DFT results

[optB88-vdW] RuNi3Si8 (space group Fmmm), neutral Ni interstitial, 24-atom cell: N(E) within ~0.4 eV of EF = 0.237 states/eV per atom
[HISS] Pt6Te7I (space group Pm), dopant pair: middle (remark: doubtful: it includes the strain energy of another functional's geometry): defect–defect interaction energy (negative if attractive) = 0.069 eV
[HSE06 hybrid DFT] Sc2Al3Ge2, slab model of the (100) surface, approximately 10 Å thick, indexed in the unit cell of the ordered structure: N(E) within ~0.2 eV of EF = 0.452 states/eV per atom
[r2SCAN meta-GGA] InAl3As4 (space group P3m1), neutral Al-on-In antisite, 32-atom cell: mean radial displacement of the defect's first coordination shell (positive outward) = -0.129 Å, displacement d_max of the most displaced host atom = 0.154 Å
[r2SCAN meta-GGA] Cs2CdNiF6 (space group Fm-3m), neutral fluorine self-interstitial, 30-atom simulation cell (remark: not the ground state): total magnetic moment per cell = 7 μB, maximum local spin moment = 1.883 μB
[r2SCAN+rVV10] silver orthosilicate (space group P42/n), substitutional chromium impurity at the silicon site, 1 out of 4: substitution energy E_sub = 3.01 eV
[r2SCAN meta-GGA] TiTaSn4 (space group I4/mcm), substitutional zirconium impurity at the tantalum site, 1 out of 4: substitution energy E_sub = -0.61 eV
[r2SCAN meta-GGA] SrMg4Zn (space group Pmma), substitutional cadmium impurity at the magnesium site (next to 6 Mg, 4 Sr and 2 Zn), 1 out of 16: lattice parameter a = 8.388 Å, lattice parameter b = 4.563 Å, lattice parameter c = 7.918 Å, average distance from the impurity site to the 12 nearest atoms = 3.302 Å, volume change per atom = -1.005 %
[DFT-LDA] YbNi2P2 (space group Fmmm) (remark: 4f levels left out): calculated bandgap energy = 0.00 eV
[r2SCAN+rVV10] FeGe3 (space group P-1), neutral germanium vacancy (site 2 of 3), Fe-rich limit, 32-atom supercell (remark: doubtful: it includes the strain energy of another functional's geometry): energy of formation = 0.84 eV
[optB86b-vdW] Rb2KTeH (space group P4/mmm), As substituting for Te, 1 in 8 (remark: doubtful: it includes the strain energy of another functional's geometry): substitution energy E_sub = 2.76 eV
[SevenNet-l3i5 (machine-learned potential)] La2Sc (space group R32), Ca substituting for La (next to 6 La and 6 Sc), 1 in 16: substitution energy E_sub = 0.35 eV
[HISS] AgCu2 (space group Cm), neutral silver vacancy (site 1 of 3), 36-atom simulation cell: N(E) within ~0.4 eV of EF = 0.221 states/eV per atom
[DFT (PBEsol)] ordered Hf0.5Zr0.5 (space group P-6m2), +3% biaxial strain in the (0001) plane: N(E) within ~0.4 eV of EF = 1.029 states/eV per atom
[r2SCAN meta-GGA] GdCuO3 (space group Pnma), (100) surface, 9.4 Å film: EA = 5.50 eV
[r2SCAN meta-GGA] Pb4CdTe5 (space group C2/m), (100)-oriented surface, 3.9 Å slab: E_vac − E_VBM = 4.50 eV
[PET-OMat-S (machine-learned potential)] Au6Ag5Ge (space group Immm) (remark: without LO-TO splitting): highest-frequency Γ mode without LO–TO splitting = 142 1/cm
[GW (G0W0@r2SCAN)] ZrSe2Br2 (space group C2/m): calculated maximum gap around the Fermi energy = 2.277 eV, calculated E_LUMO − E_HOMO = 2.277 eV
[DFT (PBEsol)] Pt7Ni5 (space group P2/m), neutral platinum vacancy (next to 7 Ni and 5 Pt), Pt-rich limit, 24-atom supercell (remark: doubtful: it relaxed to a cell whose proportions differ from the given one's by over 8%): energy of formation = 1.64 eV
[DFT (PBEsol)] Ti4RhCo (space group P4/mmm), (110) surface, 8.5 Å film: net spin moment = 0.00 μ_B/atom
[r2SCAN+SOC] BaRhPtIn2 (space group P4/nmm), (100) surface, 9.3 Å film (remark: doubtful: it includes the strain energy of another functional's geometry): E_surf = 0.87 J/m^2
[r2SCAN meta-GGA] ordered ZrSn0.375Si0.125Ge0.5 (space group Cm): calculated density = 7.201 g cm⁻³, ⟨dNN⟩ = 2.740 Å, lattice parameter a = 11.08 Å, lattice parameter b = 8.068 Å, lattice parameter c = 9.114 Å, cell angle beta (conventional cell) = 127.3 °
[vdW-DF-C09] Ca2IrZn6 (space group P-3m1): calculated bandgap energy = 0.00 eV
[vdW-DF] In3PSb2 (space group P3m1), substitutional selenium impurity at the phosphorus site (site 2 of 2), 1 out of 6 (remark: doubtful: it includes the strain energy of another functional's geometry): substitution energy E_sub = -0.57 eV
[DFT-LDA] stannite Ag2CdGeSe4 (remark: doubtful: it includes the strain energy of another functional's geometry): formation energy = -0.21 eV per atom
[WC] MoCr4 (space group I4/m), (101)-oriented surface, 10.6 Å slab: N(E) within ~0.2 eV of EF = 1.002 states/eV per atom
[DFT (PBEsol)] Ca2Pt3InAl4 (space group P-4m2), neutral Pt vacancy (5-fold site), 30-atom cell: N(E) within ~0.4 eV of EF = 0.478 states/eV per atom
[PET-OMAD-S (machine-learned potential)] Hf2Ir (space group Fd-3m), Ti substituting for Hf (6-fold site), 1 in 16: substitution energy E_sub = -0.04 eV
[r2SCAN meta-GGA] L12 TiPd3, substitutional scandium impurity at the titanium site, 1 out of 8: substitution energy E_sub = -1.34 eV
[r2SCAN meta-GGA] ZrV2Ga4 (space group I4/mmm): lattice parameter a = 6.434 Å, lattice parameter c = 5.156 Å, calculated density = 7.344 g cm⁻³, ⟨dNN⟩ = 2.578 Å, shortest interatomic contact = 2.534 Å; vs experimental value: a = 6.462, c = 5.207 Å
[HSE06 hybrid DFT] IrCuO4 (space group I41md), (110) surface, 4.4 Å film (remark: doubtful: it includes the strain energy of another functional's geometry): E_surf = 0.95 J/m^2
[MACE-MPA-0 (machine-learned potential)] ordered GeS0.5Te0.5 (space group R3m): formation energy = -0.13 eV per atom